First-principles data

## Zr6Co2Ag [Immm]
r²SCAN results
atomic volume: 19.7 A^3/atom

## monoclinic TiSnF6 [C2/m, #12]
r²SCAN results
atomic volume: 17.5 A^3/atom

## hexagonal Y3Mg3CuZn2 [P-62m, #189]
r²SCAN results
atomic volume: 22.2 A^3/atom

## monoclinic C10H9BrO3 [P21, #4]
r2SCAN+rVV10 results
atomic volume: 10.4 A^3/atom
experiment: volume 10.93 Å³/atom (173 K, diffraction)

## tetragonal TiV2B2 [P4/mbm, #127]
r²SCAN results
atomic volume: 10.3 A^3/atom

## monoclinic Co(NH3)2Cl2 [C2/m, #12]
r2SCAN+U+rVV10 results
atomic volume: 10.6 A^3/atom
experiment: Co(NH3)2Cl2 (Imma): volume 10.76 Å³/atom (diffraction)

## RuRh2Pt2 [Immm]
r²SCAN results
atomic volume: 14.3 A^3/atom

## orthorhombic CuSeF [Pmn21, #31]
r²SCAN results
atomic volume: 15.1 A^3/atom

## rhombohedral Y8SnBi3Te4 [R-3m, #166]
r2SCAN+rVV10 results
atomic volume: 30.0 A^3/atom

## monoclinic Sr2Cu(BO3)2 [C2/m, #12]
r2SCAN+U results
atomic volume: 11.8 A^3/atom
experiment: Sr2Cu(BO3)2 (P21/c): volume 12.26 Å³/atom (diffraction)

## triclinic BaYF5 [P-1, #2]
r²SCAN results
atomic volume: 14.7 A^3/atom

## hexagonal Ti4CuZnC2 [P-6m2, #187]
r²SCAN results
atomic volume: 13.3 A^3/atom

## rhombohedral EuAmO4 [R-3m, #166]
r²SCAN results
atomic volume: 13.0 A^3/atom

## SrMgIn2Ga2 [P-3m1]
r²SCAN results
atomic volume: 24.4 A^3/atom

## cubic Ta4Fe2C [Fd-3m, #227]
r²SCAN results
atomic volume: 14.2 A^3/atom

## orthorhombic Y3Ir4Sn4 [Immm, #71]
r²SCAN results
atomic volume: 21.6 A^3/atom

## trigonal AlTiTaO6 [P-31c, #163]
r²SCAN results
atomic volume: 10.0 A^3/atom

## tetragonal PbWO4
r²SCAN results
atomic volume: 15.1 A^3/atom
experiment: volume 14.91 Å³/atom (1 K, diffraction)

## monoclinic TlTaSBr4 [C2, #5]
r2SCAN+rVV10 results
atomic volume: 29.4 A^3/atom

## rhombohedral NaCaY(SO4)3 [R3c, #161]
r²SCAN results
atomic volume: 15.4 A^3/atom

## monoclinic CaPt2Ge2 [C2/m, #12]
r²SCAN results
atomic volume: 19.1 A^3/atom

## monoclinic CsBi(CO3)2 [C2/c, #15]
r²SCAN results
atomic volume: 15.7 A^3/atom

## monoclinic Rb2CuAmCl6 [C2/m, #12]
r2SCAN+rVV10 results
atomic volume: 27.5 A^3/atom

## hexagonal Hf4CuGaC2 [P-6m2, #187]
r²SCAN results
atomic volume: 15.8 A^3/atom

## orthorhombic Ba2AgAu2 [Immm, #71]
r²SCAN results
atomic volume: 29.9 A^3/atom

## monoclinic Sr3YCo2O8 [Pm, #6]
r2SCAN+U results
atomic volume: 12.5 A^3/atom

## tetragonal SrLa3Ge8 [P-4m2, #115]
r²SCAN results
atomic volume: 24.4 A^3/atom

## rhombohedral ordered Na0.625Li0.375Cl [R-3m, #166]
r²SCAN results
atomic volume: 20.1 A^3/atom

## orthorhombic Mg2NbN3 [Cmc21, #36]
r²SCAN results
atomic volume: 13.2 A^3/atom

## Rb5NaF6 [C2/m]
r²SCAN results
atomic volume: 20.6 A^3/atom

## cubic Sc2RuAl [Fm-3m, #225]
r²SCAN results
atomic volume: 17.7 A^3/atom

## tetragonal Rb3MnCl5 [I4/mcm, #140]
r2SCAN+U+rVV10 results
atomic volume: 29.9 A^3/atom